According to GFN1-xTB (tight binding), 2H-tungsten disulfide (space group P6₃/mmc) (ε_[112̄0] = +3%, uniaxial) (remark: doubtful: it relaxed to a cell whose proportions differ from the given one's by over 8%) has a volume of 17 Å³ per atom. Experiment gives unstrained WS2 (P63/mmc) a volume of 17.68 Å³/atom (diffraction). According to PET-OMat-S (machine-learned potential), MnP-type PdSi (space group Pnma) (-2.4% biaxial strain in the (100) plane) has a volume of 15 Å³ per atom. Experimentally, unstrained PdSi (Pnma) has a volume of 14.51 Å³/atom (diffraction). At the vdW-DF3-opt1 level, AgGaSnO4 (space group I-4) shows a volume of 16 Å³ per atom. At the HSE06 level, CdSiF₆ (space group Fm3̄m) shows a volume of 15 Å³ per atom. According to PBEsol, MoSi2-type Ti₂Pd (space group I4/mmm) (-4.5% equibiaxial strain in (100)) has a volume of 15 Å³ per atom. Measurements on unstrained Ti2Pd (I4/mmm) find a volume of 16.00 Å³/atom (diffraction). According to vdW-DF-C09, Zr₃NiPdCuAl₃ (space group P6̄) has a volume of 16 Å³ per atom. At the HSE06 level, InGa₂AlSb₄ (space group Amm2) (-2% equibiaxial strain in (100)) shows a volume of 30 Å³ per atom. According to HSE12s, SrIrGe₂ (space group R3̄m) has a volume of 21 Å³ per atom. According to GAM, VPt3 (space group Pm-3m) has a volume of 15 Å³ per atom. Experimentally, it has a volume of 14.59 Å³/atom (diffraction). At the r2SCAN level, Y₂GaSb₄ (space group P4̄m2) shows a volume of 27 Å³ per atom. At the HSE06+D3(BJ) level, calcium chloride (CaCl₂) (space group R3̄m) shows a volume of 27 Å³ per atom. When CaCl2 (Pnnm) is measured, the volume is 28.09 Å³/atom (diffraction). According to r2SCAN+SOC, In₂AgZn (space group P4mm) has a volume of 21 Å³ per atom.